tetragonal CuCo₂ (space group I4/mcm, No. 140), P = 3 GPa | DFT (PBE) | density of states within about 0.2 eV of the Fermi level: 1.125 states/eV per atom | spin polarisation near the Fermi level: -71.54 % | largest spin moment on one atom: 1.693 μB
orthorhombic ordered Hf₀.₇₅Zr₀.₂₅ (space group Pmm2, No. 25), +2.4% biaxial strain in (010), no Poisson relaxation | DFT (PBEsol) | lowest optical phonon at the zone centre (negative if imaginary): 61.38 cm⁻¹
tetragonal TiAl₂PbO₆ (space group I4̄2m, No. 121) | DFT (PBEsol) | mean electron effective mass: 1.42 electron masses
cubic silver tantalate | DFT-LDA | theoretical smallest direct gap: 2.081 eV
orthorhombic ordered Na₀.₅Li₀.₅CuS (space group Immm, No. 71) | r2SCAN meta-GGA | formation energy: -0.8 eV per atom
monoclinic KSbSe₂ (space group P2/c, No. 13) | DFT (PBE) | lattice constant a: 6.685 Å | lattice constant b: 6.632 Å | lattice constant c: 13.53 Å | density: 3.820 g/cm³ | mean distance to the nearest neighbour: 2.777 Å | β of the conventional cell: 112.5 °
Hf2ZrSnS8 (space group P2/m) | PBE+D3(BJ) | formation energy: -1.4 eV per atom
trigonal Al₃NiCo₂ (space group P3̄m1, No. 164) | TPSS | net magnetic moment: 0.2 μB per atom
tetragonal Ni₃Co₃Mn₂ (space group P4̄m2, No. 115), uniaxially strained by +1% along [001] | DFT (PBE) | density of states within about 0.2 eV of the Fermi level: 1.410 states/eV per atom | spin polarisation near the Fermi level: 9.73 % | largest spin moment on one atom: 2.918 μB | energy relative to the unstrained cell: 0.560 meV/atom | uniaxial stress, positive in tension: 1.322 GPa
face-centered cubic copper | r2SCAN meta-GGA | volume: 12 Å³ per atom [expt.: volume 11.60 Å³/atom (diffraction)]
monoclinic Be₇HgTe₈ (space group Pm, No. 6) | r2SCAN meta-GGA | density: 5.516 g/cm³ | mean distance to the nearest neighbour: 2.466 Å | lattice constant a: 7.093 Å | lattice constant b: 4.071 Å | lattice constant c: 13.59 Å | β of the conventional cell: 99.83 °
SrTiO3 (space group P4mm), at 15 GPa | GW (G0W0 from LDA) | theoretical smallest direct gap: 3.901 eV [expt.: SrTiO3 (cubic perovskite, Pm-3m) at ambient pressure: smallest direct gap 3.77 eV (single crystal, 300 K, spectroscopic ellipsometry)]